CrFe3 (Pm-3m) by DFT (r2SCAN) -> maximum local magnetic moment 3.02 μB, magnetisation μ0M 0.94 T, unsigned degree of spin polarisation at EF 91 %
Ti2Ge3 (Cmce) by DFT (r2SCAN) -> magnetic moment 0.00 Bohr magnetons per atom
La3NiPt (R3), (10-11) surface, no spin by DFT (r2SCAN) -> surface energy 0.81 J/m2
Cd2Zn (Fm-3m) by DFT (r2SCAN) -> (001) surface energy (lowest-energy termination) 0.611 J/m2, WF of the (001) termination with the lowest surface energy 4.04 eV
Zr3FeN (Cmcm), neutral vacancy on the N sublattice (V_N), N-rich by DFT (r2SCAN) -> energy of formation 4.17 eV
Mg3NiO4 (Pm-3m) by r2SCAN+U+rVV10 -> bulk modulus 178 GPa
Zn16CrW7O32 (C2) by r2SCAN+U (remark: the magnetic order is undecided) -> magnetic moment 0.01 Bohr magnetons per atom
(100) PtPb2 surface (I4/mcm) by r2SCAN+rVV10 -> surface energy 0.59 J/m2
LiErO2 (P21/c) by DFT (r2SCAN) -> formation energy -3.23 eV per atom
Sr3Ga2O6 (R-3), (01-12) surface by DFT (r2SCAN) -> surface energy 1.06 J/m2
GeAsTe2 (P4/mmm) by r2SCAN+rVV10 -> bulk modulus 61 GPa
Ca3Sb2Te2S4 (R-3m) by r2SCAN+rVV10 -> volume per atom 26.2 Å³ per atom
chalcopyrite LISe (I-42d) by HSE06+D3 -> formation energy -1.01 eV per atom
thallous sulfide (Tl2S) (P-3m1) by r2SCAN+rVV10 -> bulk modulus 21 GPa
BaAu2As4 (Fddd) by r2SCAN+rVV10 -> modulus of rigidity (G) 14 GPa, elastic modulus 37 GPa
(100) Al2SnO4 surface (Ama2) by DFT (r2SCAN) -> surface energy 0.95 J/m2
manganese(II) tungstate (MnWO4) (P2/c) by DFT (r2SCAN) -> volume per atom 11.4 Å³ per atom; vs lab value: volume 11.53 Å³/atom (diffraction)
CsKS (P4/nmm) by r2SCAN+rVV10 -> bulk modulus 20 GPa
RbAg3S2 (C2/m) by DFT (r2SCAN) -> formation energy -0.49 eV per atom
(120) Tc3Fe13 surface (Amm2) by DFT (r2SCAN) -> surface energy 2.67 J/m2
AgCrZrS4 (Imma) by r2SCANh -> maximum local magnetic moment 2.84 μB, magnetisation μ0M 0.00 T, energy of the lowest non-ferromagnetic order relative to the ferromagnetic state -6 meV per magnetic atom
pyrochlore scandium pyrosilicate (Fd-3m) by hybrid DFT (HSE06) -> calculated VBM–CBM gap 5.67 eV
Nb6OsPd (I4/mmm) by DFT (r2SCAN) -> volume per atom 16.9 Å³ per atom
Ti2Ni3Si (P63/mmc), (10-12) surface by DFT (r2SCAN) -> surface energy 2.30 J/m2
(10-1) TmSb15Br48 surface (Cm) by r2SCAN+rVV10 -> surface energy 0.18 J/m2
Ca4In2O (I41/amd), neutral vacancy on the Ca sublattice (V_Ca) by r2SCAN+rVV10 -> ΔM_tot per vacancy 0.00 μB
CsBaAsS4 (Pnma) by DFT (r2SCAN) -> bulk modulus 20 GPa
Pb2MgO5 (Cmcm) by DFT (r2SCAN) -> density 7.40 g cm⁻³, signed distance to the hull of all other phases (positive above) 48 meV/atom, atomisation energy per atom 4.13 eV per atom
hexavanadium tridecaoxide (V6O13) (C2/m) by r2SCAN+U -> bulk modulus 177 GPa
Ba5Sb2O2 (Ima2) by DD-r2SCANH with spin-orbit coupling -> DD-r2SCANH minimum direct gap minus fundamental gap 0.07 eV
(110) SrSmAlO4 surface (I4mm) by DFT (r2SCAN) -> surface energy 1.40 J/m2
CuGa5Te8 (P-42m) by hybrid DFT (HSE06) -> calculated VBM–CBM gap 1.01 eV